Calculated properties

crystal; space group; system; functional; remark; calculated band-gap energy [eV]; measured
hexagonal Cu1 La3 Se7 Sn1; P6_3; -1.2% biaxial strain parallel to (0001); HISS; -; 2.5; -
tetragonal Pt2 Sc1 Zn1; I4/mmm; ε_[100] = -2.25%, uniaxial; r2SCAN meta-GGA; -; 0.0; -
trigonal Ga1 In5 N6; P31m; -; GW (G0W0 from HSE06); -; 0.9; -
tetragonal Al1 La2 O1 Sr1; P4/mmm; -; r2SCAN meta-GGA; -; 0.0; -
hexagonal C3 Si2 Ti1; P6_3mc; -; GLLB-SC; -; 2.0; -
MgO; I4/m; -; HSE06 hybrid DFT; -; 4.9; MgO (Fm-3m): band gap = 7.7 eV (approximate)
monoclinic Pb1 Se1 Sn1 Te1; P2_1/m; -; GW (G0W0 from r2SCAN); -; 0.5; -
rhombohedral Cs1 P3 Zn4; R-3m; -; HSE06 hybrid DFT; -; 1.0; -
orthorhombic Pd1 Ti1; Pmma; in the unit cell of TiAg; HSE06 hybrid DFT; -; 0.0; -
1T-tantalum diselenide; -; ε_[1-100] = -1%, uniaxial; rev-vdW-DF2; -; 0.0; unstrained TaSe2 (phase not stated): band gap = 0 eV (a metal, no gap)
trigonal Al1 As1 Ga3 N3; P3m1; -; HSE06 hybrid DFT; -; 0.0; -
rhombohedral Bi2 Na1 O6 Ta1; R3; -; HSEsol; -; 4.2; -
rhombohedral Ag1 O1 Se1 Y1; R-3m; -; AM05; -; 0.8; -
trigonal Mo3 N4 W1; P-3m1; -; LDA (VWN); -; 0.0; -
hexagonal Ag3 La1 Pt2; P6/mmm; -; HSE06 hybrid DFT; -; 0.0; -
tetragonal Ag1 Al2 Cu1 O4; I-4; -; BLYP; -; 0.0; -
Nb2InC; R-3m; -; DFT-LDA; -; 0.0; Nb2InC (P63/mmc): band gap = 0 eV (a metal, no gap)
GaAl5As6; C222; on the lattice of GaAl5P6; HSE06 hybrid DFT; -; 1.9; -
tetragonal Ga1 Ni2 Zn1; P4/mmm; -; HSE06 hybrid DFT; doubtful: it relaxed to a cell whose proportions differ from the given one's by over 8%; 0.0; -
B19 TiAu; Pmma; -; optB86b-vdW; -; 0.0; -
tetragonal C2 Cr1 Nb1; P4/mmm; -; HSE06 hybrid DFT; -; 0.0; -
orthorhombic Be1 Se1 Te4 Zn4; Imm2; biaxially strained by +1.5% in the (100) plane, cell otherwise fixed; HSEsol; -; 2.1; -
K2CaTa2O7; I4/mmm; -; DFT-LDA; -; 1.9; -
trigonal Mo1 S5 Se3 W3; P3m1; ε_[11-20] = +1.6%, uniaxial; B3LYP; -; 1.3; -
AgSeO3; P21/m; -; HISS; -; 2.6; -
3R beta-CuCNS; R3m; -; PBEsol0; -; 4.1; band gap = 3.6 eV (beta, hexagonal (rhombohedral), powder, UV-visible absorption)
PbSnO3; R-3; at 9 GPa; GGA-PBEsol; -; 2.0; PbSnO3 (Fd-3m) at ambient pressure: band gap = 2.8 eV (powder, UV-vis diffuse reflectance)
tetragonal La2 Mg1 N1 Zn1; P4/mmm; external pressure of 4.5 GPa; rMS-RPBEl; -; 0.0; -
tetragonal NbTe4 (niobium tetratelluride); P4/mcc; -; r2SCAN meta-GGA; -; 0.0; band gap = 0 eV (metallic, no gap)
Cr3MnAl2; P4mm; on the lattice of Cr3MnGa2; HSE06 hybrid DFT; -; 0.0; -
Mg2SnGeN4; Pmn21; -1.5% uniaxial strain along [100]; HSE06 hybrid DFT; -; 2.8; -
hexagonal Mg1 Pd2 Zn3; P6/mmm; -; HISS; -; 0.0; -